First-principles data

compound; space group; case; theory; remark; result; observed
HfSiC₂; P3m1, no. 156; -; PBE; -; energy of formation -0.12 eV per atom; -
cubic perovskite caesium cadmium chloride; -; -; r2SCAN+rVV10; -; volume 28.6 Å³ per atom; volume 28.12 Å³/atom (diffraction)
CuCo₂BiO₄; C2/m, no. 12; under 10 GPa pressure; LDA; doubtful; density of states within about 0.2 eV of the Fermi level 0.319 states/eV per atom; -
half-Heusler TiPtGe; -; +0.5% biaxial strain parallel to (111); r2SCAN; without LO-TO splitting; top optical phonon 247 cm⁻¹; -